Simulation summary

We ran r2SCAN+rVV10 on LiCa2AsSe [P6_3/mmc, hexagonal] and found that its average volume per atom is 22.6 Å³ per atom.

We ran DFT-r2SCAN on triclinic WO3 and found that its average volume per atom is 13.4 Å³ per atom. In the lab, it shows a volume of 13.19 Å³/atom (diffraction).

When S4O11 [P2_1, monoclinic] is calculated with DFT-r2SCAN, the average volume per atom is 15.5 Å³ per atom.

When W3B2C2 [P6_3/mmc, hexagonal] is calculated with DFT-r2SCAN, the average volume per atom is 9.9 Å³ per atom.

When Ni2Pd3Te5Se5 [Cm, monoclinic] is calculated with r2SCAN+rVV10, the average volume per atom is 21.5 Å³ per atom.

When PtRuP8F24 [P-42m, tetragonal] is calculated with HSE06+D3, the average volume per atom is 16.8 Å³ per atom.

We ran DFT-r2SCAN on WC-type VN [P-6m2] and found that its average volume per atom is 8.5 Å³ per atom. When VN (Fm-3m) is measured, the volume is 8.77 Å³/atom (diffraction).

We ran r2SCAN+rVV10 on Mg8Hg23RhSe32 [P-42m, tetragonal] and found that its average volume per atom is 28.0 Å³ per atom.

We ran HSEsol on Th2N2Po [I4/mmm, tetragonal] and found that its average volume per atom is 22.0 Å³ per atom.

We ran DFT-r2SCAN on WNiPt [C2/c, monoclinic] and found that its average volume per atom is 13.8 Å³ per atom.

We ran DFT-r2SCAN on CaGa2SiO6 [P2_1/c, monoclinic] and found that its average volume per atom is 11.2 Å³ per atom.

When MoB [I4_1/amd, tetragonal] is calculated with DFT-r2SCAN, the average volume per atom is 10.3 Å³ per atom. When MoB (I41/amd) is measured, the volume is 10.23 Å³/atom (diffraction).